Compound & Symmetry & Case & Functional & Result & measured \\
\hline
Ti$_{3}$RuPd$_{4}$ & P4/mmm & - & vdW-DF-cx & DOS within ~0.2 eV of E$_{F}$ 0.554 states/eV per atom & - \\
YAgPb2S4 & P2/m & - & WC & calculated VBM–CBM gap 0.87 eV & - \\
ordered Zn$_{0.5}$Cd$_{0.5}$O & P4/mmm & uniaxial strain ∥ [001]: +3.6% & hybrid DFT (HSE06) & frequency of the lowest Γ-point optical mode (negative values denote imaginary frequencies) -181.6 cm^-1 & - \\
CsAcTeSe & R3m & - & r2SCAN+D3(BJ)-ATM & frequency of the lowest Γ-point optical mode (negative values denote imaginary frequencies) 47.93 cm^-1; mean electronic dielectric constant ε$_{∞}$ 4.820; long-wavelength index of refraction (isotropic average) 2.195; birefringence Δn (n$_{e}$ − n$_{o}$) -0.176 & - \\
Sc$_{2}$NbSi$_{2}$ & P4/mbm & - & SevenNet-l3i5 (machine-learned potential) & frequency of the lowest Γ-point optical mode (negative values denote imaginary frequencies) 105.4 cm^-1 & - \\
HfNiCuAl & F$\bar{4}$3m & - & DFT-PBEsol & formation enthalpy -0.51 eV/atom & - \\
Rb$_{2}$TaNbO$_{6}$ & Imm2 & - & DFT (r2SCAN) & conduction-band effective mass 0.57 mₑ & - \\
SrPbCl$_{4}$ & R$\bar{3}$m & m/n superlattice, m = 2, n = 2 & DFT-PBEsol & density 4.381 g/cc; nearest-neighbor distance averaged over all atoms 2.992 angstrom; unit-cell edge length a 4.895 angstrom; unit cell dimension c 47.86 angstrom; average bond length from Sr to its 8 closest atoms 2.995 angstrom; average bond length from Pb to its 8 closest atoms 2.996 angstrom & - \\
CoSn$_{2}$I$_{6}$ & C2/m & - & SCAN+rVV10 & magnetization M 0.33 Bohr magnetons per atom & - \\
Zr$_{2}$Pt$_{2}$Se$_{7}$Te & P3m1 & - & TM & DOS within ~0.4 eV of E$_{F}$ 0.222 states/eV per atom & - \\
ZrIr$_{2}$Pd & P4/mmm & - & HSE12s & frequency of the lowest Γ-point optical mode (negative values denote imaginary frequencies) 131.1 cm^-1 & - \\
SiSe2 & I-42d & at 1.5 GPa & DFT (r2SCAN) & frequency of the lowest Γ-point optical mode (negative values denote imaginary frequencies) 77.47 cm^-1; isotropic average of the lattice thermal conductivity tensor at 300 K 6.907 W/(m K); basal-plane (⊥ c) lattice thermal conductivity at T = 300 K 6.186 W/(m K); c-axis lattice thermal conductivity at 300 K 8.348 W/(m K); mean κ$_{lat}$ of the monoisotopic crystal at T = 300 K 7.251 W/(m K) & - \\
Ga$_{4}$C$_{3}$ & R$\bar{3}$m & - & r2SCAN-L & formation enthalpy 0.43 eV/atom & - \\
CsKAgSb & Ama2 & - & DFT (r2SCAN) & frequency of the highest optical mode at Γ in the computed cell 187.9 cm^-1; energy of mixing ΔE$_{mix}$ (reference states: K$_{2}$AgSb and Cs$_{2}$AgSb, both in space group Cmcm) 23.78 meV atom⁻¹ & - \\
HfSnS$_{2}$Se$_{2}$ & P$\bar{3}$m1 & -0.5% equibiaxial strain in (0001) & rev-vdW-DF2 & energy relative to the unstrained structure 0.586 meV atom⁻¹; mean in-plane stress σ$_{∥}$ (positive = tensile) -0.713 GPa & - \\
Hf2ZnN & P63/mmc & - & SG4 & mean atomic volume 15.2 Å^3/atom & - \\
Sr$_{2}$ZnCdO$_{2}$Se$_{2}$ & Cm & - & DFT (r2SCAN) & density 5.043 g/cc; nearest-neighbor distance averaged over all atoms 2.252 angstrom; unit-cell edge length a 13.99 angstrom; lattice constant b 4.098 angstrom; unit cell dimension c 6.242 angstrom; cell angle beta (conventional cell) 92.06 deg & - \\
Y2ZrInN & P4/mmm & - & rev-vdW-DF2 & formation enthalpy -1.05 eV/atom & - \\
MgGeN$_{2}$ (magnesium germanium nitride) & P3m1 & uniaxial strain ∥ [0001]: -3% & DFT (r2SCAN) & energy relative to the unstrained structure 9.390 meV atom⁻¹; tension-positive uniaxial stress -7.954 GPa & - \\
LaPt2GaGe & I4mm & - & DFT-PBEsol & formation enthalpy -0.90 eV/atom & - \\
hexagonal close-packed titanium & - & - & DFT (r2SCAN) & mean atomic volume 17.4 Å^3/atom & volume = 17.66 Å³/atom (diffraction) \\
PtCu & P4/mmm & - & OFR2 & mean atomic volume 13.3 Å^3/atom & - \\
MgTiRhTl & F$\bar{4}$3m & - & DFT (r2SCAN) & calculated VBM–CBM gap 0.57 eV & - \\
Y$_{2}$Ag$_{2}$Te & Amm2 & - & MACE-MPA-0 (machine-learned potential) & mean atomic volume 26.9 Å^3/atom & - \\